formula; symmetry; system; theory; remark; calculated bandgap energy [eV]; experiment
CaCl2-type PtO2; -; -4.5% uniaxial strain along [001], other dimensions held; DD-r2SCANH; -; 1.72; PtO2 (P-3m1): band gap = 1.8 eV (nanostructure, quoted from Jin et al.)
cubic ordered Mo0.5W0.5V2; F-43m, cubic; -; OFR2; -; 0.00; -
wolframite InTaO4; P2/c; +6.75% shear strain between [100] and [010]; mBJ; -; 5.26; -
orthorhombic Ag2Cu2Al7In; Fmm2, orthorhombic; -; vdW-DF2; -; 0.00; -
rhombohedral CaGa2P2O7; R32, rhombohedral; on the lattice of CaGa2As2O7; RS-DDH; -; 5.92; -
rhombohedral CaLa2SiO6; R-3, rhombohedral; -; DFT-HSE06; -; 6.03; -
orthorhombic K2TaNbO6; Imm2, orthorhombic; -2% biaxial strain in the (010) plane; DD-r2SCANH+SOC; doubtful: the cell's symmetry or starting geometry may have kept it from a lower structure; 3.69; unstrained KTa0.5Nb0.5O3 (alloy): band gap = 3.6 eV
rhombohedral Pt2NiCuAl2; R3m, rhombohedral; +4.5% shear strain between [1-100] and [11-20]; DFT-HSE06; -; 0.00; -
SrGa2Se4; I422; -; DFT (LDA); -; 1.70; -
Gd3Na2InS6; C2/m; -; DFT-HSE06; -; 1.73; -
In2GaPAs2; Cm; -; DFT-HSE06; -; 0.65; -
rhombohedral CuSiAsS; R3m, rhombohedral; -; DFT-HSE06; -; 1.03; -
tetragonal Mg2HgO3; I4/mmm, tetragonal; -; DFT-HSE06; doubtful; 0.30; -
orthorhombic Y2Ga3N5; Imm2, orthorhombic; -; DFT-HSE06; -; 1.97; -
triclinic Fe4GaZn; P-1, triclinic; -; DFT-PBEsol; -; 0.00; -
monoclinic In2AlGaSbAs3; Cm, monoclinic; -; DFT-HSE06; -; 0.53; -
rhombohedral BaCO3; R3m, rhombohedral; -1% biaxial strain in the (0001) plane; HSEsol; -; 6.27; -
tetragonal VPd2Ag; P4/mmm, tetragonal; -; BLYP; -; 0.00; -
orthorhombic ZrW2MoSi8; Pmmm, orthorhombic; -; rMS-RPBEl; -; 0.00; -
orthorhombic SrPdMnGe2; F222, orthorhombic; -; DFT-HSE06; -; 0.00; -
TaTi2Ru3; P4/mmm; -; DFT-PBEsol; -; 0.00; -
cubic Ba2InPO6; Fm-3m, cubic; +0.75% biaxial strain in the (001) plane; DFT-HSE06; -; 2.19; -
cassiterite (SnO2); -; +3.6% uniaxial strain along [001]; r2SCANh; -; 2.37; unstrained SnO2 (rutile, P42/mnm): band gap = 3.54 eV (298 K, direct)
tetragonal Ta8CuRuRh2; I4/mmm, tetragonal; -; DFT-r2SCAN; -; 0.00; -
rhombohedral Mg5ZnO6; R32, rhombohedral; +1% biaxial strain in the (0001) plane; DFT-HSE06; -; 4.30; -
rhombohedral La2SnSe; R-3m, rhombohedral; -; optB88-vdW; -; 0.00; -
monoclinic SrV2O6; C2/m, monoclinic; -; DFT-HSE06; -; 4.46; -
tetragonal MgLaIrGe2; I-4m2, tetragonal; -; HSE03; -; 0.00; -
rhombohedral ordered Ga0.5Al0.5N; R3m, rhombohedral; +2.4% biaxial strain in the (0001) plane; TASK; -; 3.56; -
tetragonal HfZr5Rh4Cu2; I4mm, tetragonal; +3% biaxial strain in the (110) plane; r2SCAN+SOC; -; 0.00; -
monoclinic Ag2Ga2STe3; C2, monoclinic; at 3 GPa; DFT-HSE06; -; 1.57; -
triclinic RbLi2BiBr3Cl3; P1, triclinic; +0.5% biaxial strain in the (100) plane; evGW0@r2SCAN; -; 5.98; -